Computed values

formula, symmetry, system, functional, result, expt.
LiFePO4, Pnma, -, r2SCAN+rVV10, ΔEf -2.25 eV per atom, formation enthalpy = -1616 kJ/mol (high-temperature drop calorimetry)
intermetallic CeSn3, Pm-3m, -, RPBE, isotropic shear modulus 29.5 GPa; isotropic Young's modulus 74.8 GPa; isotropic transverse contraction ratio 0.268; second-order elastic constant C11 80.3 GPa; second-order elastic constant C12 40.4 GPa; second-order elastic constant C13 40.4 GPa, "Young's modulus = 69 GPa (nanoindentation), C11 = 81 GPa"
hexagonal TaSi2, -, -, HSEsol, cell volume per atom 14.2 Å^3/atom, volume = 14.47 Å³/atom (diffraction)
rock-salt YS, -, -, rev-vdW-DF2, second-order elastic constant C33 250 GPa; second-order elastic constant C44 22.6 GPa; second-order elastic constant C66 22.6 GPa, C44 = 30 GPa
NaMnF3, Pnma, -, BLYP, ΔEf -2.66 eV per atom, -
ZrO2 (zirconium oxide), P4_2/nmc, -, HSE06+D3, electronic dielectric constant 4.77, "electronic permittivity = 4.9 (tetragonal, average over directions)"
NaCl-type BaO, -, -, r2SCAN, lattice constant a 5.545 Å, a = 5.52 Å
Dy3Ga5O12 garnet, -, -, r2SCAN0, cell volume per atom 11.3 Å^3/atom, "volume = 11.65 Å³/atom (300 K, diffraction)"
ZrNiSn half-Heusler, -, on the r2SCAN structure, CAM-B3LYP, calculated band-gap energy 2.60 eV, "band gap = 0.66 eV (half-Heusler, single crystal, ARPES)"
Cs5 P5 Se12, P-4, on the r2SCAN+rVV10 structure, HSE06 with spin-orbit coupling, calculated Eg^dir 2.37 eV, "optical gap = 2.17 eV (approximate, absorption edge)"
monoclinic TaNi3, -, -, PBE0, lattice constant a 4.501 Å; lattice parameter b 5.049 Å; c-axis lattice parameter 8.565 Å; unit-cell angle β 101.07 °, "a = 4.532, b = 5.125, c = 8.632 Å (quoted cell, on the paper's own axes)"
Ba3MgNb2O9 (barium magnesium niobium oxide), P-3m1, -, r2SCAN, ΔEf -3.21 eV per atom, -
body-centered orthorhombic BeH2, -, -, r2SCAN, isotropic shear modulus 25.7 GPa; isotropic Young's modulus 58.1 GPa; isotropic transverse contraction ratio 0.130; second-order elastic constant C11 48.1 GPa; second-order elastic constant C12 2.1 GPa; second-order elastic constant C13 2.5 GPa, -
KTiO(AsO4), Pna21, -, r2SCANh, calculated band-gap energy 4.60 eV, "optical gap = 3.29 eV (along a, polarized transmission)"
LBO (LiB3O5), -, -, vdW-DF2, calculated band-gap energy 6.26 eV, "band gap = 7.78 eV (298 K, direct)"
ThCr2Si2-type BaPd2As2, -, -, r2SCAN, ΔEf -0.83 eV per atom, -
ilmenite NiTiO3, -, -, "BEEF-vdW, with its ensemble's spread", ΔEf -2.10 eV per atom, formation enthalpy = -1201 kJ/mol (298 K)
intermetallic CaZn2, Imma, -, BEEF-vdW, ΔEf -0.32 eV per atom, "formation enthalpy = -22.5 kcal/mol, or -0.325 eV/atom (298 K)"
scheelite-type BaWO4, I4_1/a, -, MS2, second-order elastic constant C33 81.3 GPa; second-order elastic constant C44 26.7 GPa; second-order elastic constant C66 34.1 GPa, -
Th3P4-type Zr3N4, -, on the r2SCAN structure, CAM-B3LYP, calculated Eg^dir 4.39 eV, "band gap = 1.6 eV (cubic Th3P4 type, direct; spectroscopy combined with theory, soft X-ray spectroscopy)"
orthorhombic I, Cmce, on the r2SCAN+rVV10 structure, HSE06 with spin-orbit coupling, calculated Eg^dir 1.81 eV, band gap = 1.3 eV
D022 VPt3, I4/mmm, -, PBEsol, lattice constant a 3.842 Å; c-axis lattice parameter 7.812 Å, "a = 3.846, c = 7.796 Å"
zircon-type LuPO4, I41/amd, -, MS2, isotropic shear modulus 73.2 GPa; isotropic Young's modulus 191 GPa; isotropic transverse contraction ratio 0.306; second-order elastic constant C11 300 GPa; second-order elastic constant C12 33.9 GPa; second-order elastic constant C13 114 GPa, "shear modulus = 73.3 GPa (Hill average of elastic constants measured by Brillouin scattering), Young's modulus = 192.1 GPa (Hill average of elastic constants measured by Brillouin scattering), Poisson's ratio = 0.31 (Hill average of elastic constants measured by Brillouin scattering), C11 = 320 GPa (Brillouin scattering), C12 = 36 GPa (Brillouin scattering), C13 = 115 GPa (Brillouin scattering)"
pseudo-hollandite TlCr5Se8, -, -, MS2, calculated Eg^dir 1.25 eV, -